At the DFT-PBE level, RhCoAl2 [P4/mmm, No. 123] shows a N(E) within ~0.4 eV of E_F of 0.387 states/eV per atom.

According to DFT-PBE, K2NaTaNb2O9 [Pm, No. 6] has an E_form of -2.58 eV atom⁻¹.

According to DFT-PBE, HfWO5 [Pmma, No. 51] has a lattice parameter a of 7.443 angstrom, a length of lattice vector b of 3.850 angstrom and a c-axis length of 6.287 angstrom.

According to SevenNet-0 (machine-learned potential), Zn2Al5(100) [C2/m, No. 12] (14.1 Å film) has a surface formation energy of 0.60 J m-2.

According to optB88-vdW, MoSeTe [P-6m2, No. 187] (under -0.75% of biaxial strain in the (0001) plane) has a computed largest eigenvalue gap in the neighborhood of the Fermi level of 0.386 eV and a computed highest occupied to lowest unoccupied eigenvalue gap of 0.386 eV.

At the r²SCAN+rVV10 level, rutile SnO2(001) (6.5 Å film) (remark: doubtful: it includes the strain energy of another functional's geometry) shows a surface formation energy of 2.26 J m-2.

According to DFT-r2SCAN, a 2D slab of Al6Te3Se2S (remark: doubtful: the cell and its end members may not have kept one structure) has an enthalpy of mixing from the two-dimensional end members Al2TeSe and Al2TeS of the same structure type of -2.163 meV per atom.

At the DFT-PBE level, LiCo2O4 [P2/m] shows a lattice parameter a of 4.864 angstrom, a length of lattice vector b of 2.830 angstrom and a c-axis length of 5.138 angstrom. Experiment gives LiCo2O4 (P2/m) a = 4.866, b = 2.81, c = 5.058 Å (X-ray powder diffraction, on the paper's own axes).